SnHgLi2SSe3 [Cm] was studied in r2SCANh, where its calculated minimum direct band gap equals 1.887 eV.
γ-triphosphorus pentanitride (pressurized to 16 GPa) was studied in PBE0-1/3, where its calculated minimum direct band gap equals 6.160 eV.
lithium orthovanadate [I-42m] was studied in PBEsol, where its calculated minimum direct band gap equals 4.136 eV. Experiment gives Li3VO4 (Pmn21) an optical gap of 3.87 eV (single crystal, UV-visible transmission edge).
AgP3O6 [P2/m] was studied in AM05, where its calculated minimum direct band gap equals 1.317 eV.
SnCdRbCsCl6 [R3] was studied in r2SCAN, where its calculated minimum direct band gap equals 2.976 eV.
AlSiCN [P3m1] was studied in PBEsol+D3, where its calculated minimum direct band gap equals 4.279 eV.
Within HISS, ZnPb3S3Te [Pm] is found to have a calculated minimum direct band gap of 2.037 eV and a mh* (harmonic average over directions) of 1.044 m_e.
ordered Sn0.75Ge0.25O2 [P-4m2] (pressurized to 2.5 GPa) was studied in rMGGAC, where its calculated minimum direct band gap equals 3.220 eV.